Calculated properties

Q: What does PET-OMat-S (machine-learned potential) give for V<sub>3</sub>PbC (Cmcm) (at 8 GPa)?
A: The atomic volume is 13.7 Å^3/atom.

Task: estimate the PBEsol result for copper (Cu).
Answer: atomic volume 11.3 Å^3/atom
In the lab, it shows a volume of 11.81 Å³/atom (diffraction).

Task: estimate the Stillinger-Weber (force field) result for Hg4Cd3Se2Te5 (R3m).
Answer: C44 16.25 GPa, Hill-averaged Poisson ratio 0.322, longitudinal wave velocity of the polycrystalline aggregate 3.110 km/s, aggregate shear-wave velocity V<sub>S</sub> 1.592 km/s and elastic Debye temperature θ<sub>D</sub> 167.1 K

Q: What does OFR2 give for Mg<sub>6</sub>SnAl (P4/mmm) (on the lattice of Mg6GaAl)?
A: The average DOS within approximately ±0.2 eV of the Fermi level is 0.400 states/eV per atom.

Task: estimate the PBEsol+DMFT result for TiCo (Pm-3m) (-1.2% uniaxial strain along [111]).
Answer: long-time d-shell moment in the paramagnet (maximum over sites) 0.412 μ_B, max. d-shell μ<sub>inst</sub> 1.623 μ_B and mass enhancement m*/m 1.586

Q: What does AM05 give for ScAl3N4 (R3m)?
A: The computed bandgap energy is 2.93 eV.

Q: What does SevenNet-l3i5 (machine-learned potential) give for ZrNi4S4 (I-42m) (remark: without LO-TO splitting)?
A: The highest optical phonon frequency at Γ is 400 1/cm.

Q: What does PET-OMat-S (machine-learned potential) give for La<sub>2</sub>V<sub>2</sub>B<sub>3</sub> (C2/m)?
A: The modulus of rigidity (Hill average) is 19.14 GPa, the E<sub>VRH</sub> is 53.34 GPa, the Hill-averaged Poisson ratio is 0.393, the longitudinal wave velocity of the polycrystalline aggregate is 4.511 km/s, the aggregate shear-wave velocity V<sub>S</sub> is 1.891 km/s and the elastic Debye temperature θ<sub>D</sub> is 241.8 K.

Q: What does TM give for SbTeBr (P3m1)?
A: The optical transition energy (median) is 3.229 eV.

Task: estimate the PBEsol result for Pb<sub>2</sub>Nb<sub>2</sub>O<sub>7</sub> (C2/m).
Answer: ΔH<sub>f</sub> -2.19 eV/atom

Task: estimate the PBEsol result for Ba3Sc2Bi4 (C2/m) (+1.5% biaxial strain in the (100) plane, other dimensions held) (remark: doubtful: the gap is so narrow that the bands may be inverted).
Answer: orientationally averaged effective hole mass (harmonic average) 0.386 m_0

Q: What does PBEsol give for Cr3Ge (Fm-3m) (remark: doubtful)?
A: The incompressibility is 162 GPa.

Q: What does PBEsol give for CoAu<sub>4</sub>Mg<sub>3</sub> (I4/mmm)?
A: The atomic volume is 16.2 Å^3/atom.

Q: What does PBEsol give for Zn<sub>4</sub>InAlO<sub>7</sub> (P6<sub>3</sub>/mmc)?
A: The atomic volume is 11.5 Å^3/atom.

Q: What does HSE03 give for MgZrPd2 (Fm-3m)?
A: The computed bandgap energy is 0.00 eV.

Task: estimate the rVV10 result for C<sub>10</sub>H<sub>10</sub>Cl<sub>4</sub>N<sub>2</sub>Pt (C2/m).
Answer: computed minimum direct band gap 0.755 eV

Q: What does rVV10 give for C<sub>8</sub>H<sub>8</sub>Br<sub>4</sub> (P2<sub>1</sub>/c) (at 0.5 GPa)?
A: The atomic volume is 12.6 Å^3/atom.
Experimentally, C8H8Br4 (P21/c) at ambient pressure has a volume of 13.40 Å³/atom (173 K, diffraction).

Q: What does r2SCAN give for ordered Sr<sub>0.5</sub>Ca<sub>0.5</sub>O (P-3m1) (P-3m1 order with 12% unlike pairs)?
A: The ΔH<sub>f</sub> is -2.96 eV/atom.

Task: estimate the PBEsol result for Cd<sub>2</sub>HgTe<sub>3</sub> (I4/mmm).
Answer: average DOS within approximately ±0.2 eV of the Fermi level 0.480 states/eV per atom

Task: estimate the HSE06 result for ordered Cd<sub>0.75</sub>Hg<sub>0.25</sub>S (Amm2) (+1.5% biaxial strain in the (010) plane).
Answer: atomic volume 27.3 Å^3/atom

Task: estimate the rSCAN result for Cr<sub>3</sub>As (Pm-3n) (remark: doubtful: it includes the strain energy of another functional's geometry).
Answer: ΔH<sub>f</sub> 0.09 eV/atom

Q: What does rVV10 give for C<sub>12</sub>H<sub>12</sub>O<sub>4</sub> (C2/m) (remark: without LO-TO splitting)?
A: The highest optical phonon frequency at Γ is 3082 1/cm.

Task: estimate the BLYP result for Ba2ScS4 (I4/mmm) (remark: doubtful: the average over energy may be far from the value at the Fermi level itself, and can even change the other way).
Answer: average DOS within approximately ±0.2 eV of the Fermi level 1.076 states/eV per atom

Q: What does SevenNet-0 (machine-learned potential) give for BaCaRu2O6 (P3m1)?
A: The frequency of the lowest Γ-point optical mode (negative values denote imaginary frequencies) is -147.0 1/cm.

Q: What does r2SCAN give for Zr<sub>3</sub>Co<sub>2</sub>Cu (P4/mmm) (+0.5% biaxial strain in the (001) plane)?
A: The strain along the (001) plane normal is -0.544 %.

Task: estimate the LDA result for D019 Fe<sub>3</sub>Ga (P6<sub>3</sub>/mmc).
Answer: average DOS within approximately ±0.2 eV of the Fermi level 0.886 states/eV per atom, spin polarisation near the Fermi level 24.00 % and maximum atom-resolved spin moment 1.985 μ_B
Measurements on Fe3Ga (Fm-3m) find an ordered moment of 2.18 μB (for Fe, 298 K, site D).

Q: What does HSE06 give for ordered Mg<sub>0.6</sub>Hg<sub>0.4</sub>Se<sub>0.2</sub>Te<sub>0.8</sub> (R3m) (-1% biaxial strain in the (0001) plane)?
A: The length of lattice vector a is 4.494 angstrom, the cell length c is 55.75 angstrom, the density is 5.433 g/cc, the mean NN distance is 2.749 angstrom, the distance from magnesium to the closest atom in its first coordination shell is 2.669 angstrom and the d<sub>max</sub> from Mg to its first coordination shell is 2.807 angstrom.

Task: estimate the PBEsol result for ordered AlP<sub>0.4</sub>As<sub>0.6</sub> (I-4m2).
Answer: atomic volume 21.9 Å^3/atom

Task: estimate the TASK result for WC-type niobium mononitride (+4.5% shear strain between [0001] and [11-20]).
Answer: average DOS within approximately ±0.2 eV of the Fermi level 0.080 states/eV per atom

Q: What does MACE-MPA-0+D3(BJ) (machine-learned potential) give for SrSn<sub>3</sub>Ti<sub>4</sub>O<sub>12</sub> (Amm2) (remark: without LO-TO splitting)?
A: The highest optical phonon frequency at Γ is 815 1/cm.

Task: estimate the LDA result for rock-salt yttrium mononitride (+0.8% biaxial strain in the (110) plane).
Answer: atomic volume 14.2 Å^3/atom
Experimentally, unstrained YN (Fm-3m) has a volume of 14.65 Å³/atom (diffraction).

Q: What does r2SCAN+D3(BJ) give for C<sub>8</sub>H<sub>4</sub>F<sub>2</sub>O<sub>2</sub> (C2/c)?
A: The computed bandgap energy is 3.55 eV.